B3LYP run on Fe2BaSe3 (Pnma) finished: Fe spin moment = 3.36 μB; vs experiment: ordered moment = 2.8 μB (orthorhombic Pnma, powder, for Fe, neutron scattering)